First-principles data

Experimentally, unstrained ZrN (Fm-3m) has a volume of 11.99 Å³/atom (diffraction).
Q: What does vdW-DF2 give for rock salt ZrN (+0.5% uniaxial strain parallel to [110])?
A: The average volume per atom is 13.0 Å^3/atom.

Q: What does DFT-r2SCAN give for zinc blende BeS (space group F-43m, cubic)?
A: The average volume per atom is 14.5 Å^3/atom.

In the lab, unstrained NbN (cubic, Fm-3m) shows a resistivity of 58 μΩ cm. In the lab, unstrained NbN (phase not stated) shows a resistivity of 78 μΩ cm and an electron–phonon coupling constant of 0.95 (femtosecond pump-probe reflectivity).
Task: estimate the DFT-r2SCAN result for δ′-NbN (space group P63/mmc) (+1.2% biaxial strain in the (0001) plane).
Answer: ab-plane electron-phonon resistivity at 300 K 20.03 μΩ-cm, phonon-limited electrical resistivity ρ_c at 300 K 15.91 μΩ-cm, λ 0.199 and conduction-electron mean free path at 300 K 14.18 nm

Task: estimate the AM05 result for CuZnO2 (space group I-42d, tetragonal) (remark: doubtful: it includes the strain energy of another functional's geometry).
Answer: formation energy from the elements -0.85 eV atom⁻¹

Task: estimate the DFT-r2SCAN result for MgHgS2 (space group P-4m2, tetragonal).
Answer: calculated minimum direct band gap 1.563 eV

Task: estimate the DFT-r2SCAN result for Be (space group P63/mmc).
Answer: DOS within ~0.2 eV of E_F 0.071 states/eV per atom, direction-averaged Drude plasma frequency 6.044 eV, ab-plane unscreened plasma frequency 6.450 eV, intraband plasma frequency ω_p (E ∥ c) 5.137 eV, directionally averaged resistivity–mean free path product 18.24 10⁻¹⁶ Ω m² and bulk resistivity × MFP, basal plane 16.44 10⁻¹⁶ Ω m²

In experiments on NbRh3 (Pm-3m), the volume is 14.34 Å³/atom (diffraction).
Q: What does DFT-PBE give for NbRh3 (space group Pm-3m)?
A: The average volume per atom is 14.8 Å^3/atom.

Task: estimate the DFT-PBEsol result for L12 ScAl3 (space group Pm-3m, cubic) (under 10 GPa) (remark: without LO-TO splitting).
Answer: maximum zone-center phonon frequency (no LO-TO splitting) 388 cm-1

Q: What does SevenNet-0 (machine-learned potential) give for Nb2W2C3 (space group I4/mmm, tetragonal)?
A: The lowest Γ-point phonon frequency excluding acoustic modes (imaginary reported as negative) is -55.04 cm-1.

Task: estimate the DFT-PBEsol result for NaLi2Co3O6 (space group C2/m, monoclinic).
Answer: isotropic shear modulus μ (Hill approximation) 90.88 GPa, polycrystalline Young's modulus (Hill) 228.3 GPa, maximum zone-centre vibrational frequency of the computational cell 614.1 cm-1, formation energy referenced to the R-3m phases of LiCoO2 and NaCoO2 23.14 meV atom⁻¹, ν_H 0.256 and speed of sound (longitudinal, polycrystalline) 7.386 km/s

Q: What does DFT-PBEsol give for Cs3NaI4 (space group Pm-3m)?
A: The formation energy from the elements is -1.56 eV atom⁻¹.

Task: estimate the PET-OMAD-S (machine-learned potential) result for HgCdTe2 (space group P-4m2, tetragonal) (remark: without LO-TO splitting).
Answer: maximum zone-center phonon frequency (no LO-TO splitting) 146 cm-1